Simulation summary

crystal, symmetry, theory, remark, cell volume per atom [Å3/atom], experiment
ordered GaP0.25As0.5Sb0.25, R3m, GFN1-xTB (tight binding), -, 24.8, -
T-phase bismuth ferrite, P4mm, MACE-MPA-0 (machine-learned potential), not the ground state, 14.3, "BiFeO3 (R3c): volume = 12.47 Å³/atom (295 K, diffraction)"